Compound & Space group & Method & Result & lab value \\
\hline
monoclinic Fr$_5$ReO$_6$ & C2/m, no. 12 & r2SCAN & average Bader volume of Fr 36.3 Å3; average Bader volume of Re 8.9 Å3; average Bader volume of O 15.2 Å3 & - \\
La2O2(CO3) & Ama2 & r2SCAN & formation enthalpy -3.0 eV/atom & - \\
orthorhombic VW$_6$Cr & Cmmm, no. 65 & r2SCAN & average Bader charge of V 0.85 e; average Bader charge of W -0.20 e; average Bader charge of Cr 0.35 e & - \\
Y5AuSe4 & I4/m & r2SCAN & plasma frequency ω$_p$ 1.92 eV; rms electron group velocity at E$_F$ 3.54 ×10⁵ m/s; product of resistivity and mean free path 50.7 ×10⁻¹⁶ Ω m²; minimum plasma frequency 1.47 eV; max. plasma freq. 2.11 eV; best-axis ρλ 43.1 ×10⁻¹⁶ Ω m² & - \\
monoclinic KNa$_2$PO$_2$S$_2$ & C2, no. 5 & HSE06 & computed energy gap 4.6 eV & - \\
triclinic C$_{20}$H$_{20}$Br$_4$I$_2$N$_4$ & P$\bar{1}$, no. 2 & r²SCAN+rVV10 & 2p-projected electron count per C site in the occupied bands 2.7; VBM-referenced center of mass of the occupied C 2p partial DOS -5.50 eV; 1s-projected electron count per H site in the occupied bands 0.7; VBM-referenced center of mass of the occupied H 1s partial DOS -5.90 eV; 2p-projected electron count per N site in the occupied bands 3.3; VBM-referenced center of mass of the occupied N 2p partial DOS -4.51 eV & - \\
tetragonal Mg$_5$Ga$_4$Al$_4$ & I4/m, no. 87 & r2SCAN & atomic volume 19 Å^3/atom & - \\
triclinic AgGaIBr$_3$ & P1, no. 1 & r²SCAN+rVV10 & principal EFG component V$_{zz}$ at the I site 53.1 ×10²¹ V/m²; (V$_{xx}$ − V$_{yy}$)/V$_{zz}$ at the I site 0.68; magnitude of C$_Q$(I) 883 MHz; I NQR frequency ν$_{NQR}$ (highest line) 246 MHz & - \\
tetragonal Mn$_2$TaAl & P4/mmm, no. 123 & r2SCAN & closest Mn–Ta contact distance 2.68 angstrom; closest Mn–Al contact distance 2.69 angstrom & - \\
rhombohedral CaSnO$_3$ & R$\bar{3}$c, no. 167 & HSE06 & computed lowest direct bandgap 4.19 eV; computed SOC-corrected band gap 4.09 eV; computed minimum vertical band gap in the presence of SOC 4.19 eV & CaSnO3 (Pnma): optical gap 4.44 eV (at an unstated temperature) \\
triclinic YMnW$_2$O$_8$ & P$\bar{1}$, no. 2 & r²SCAN+U & hull distance 31 meV per atom; mass density 7.29 g cm⁻³ & - \\
triclinic Cs$_4$CuGe$_2$O$_7$ & P$\bar{1}$, no. 2 & r2SCAN & atomic volume 22 Å^3/atom & - \\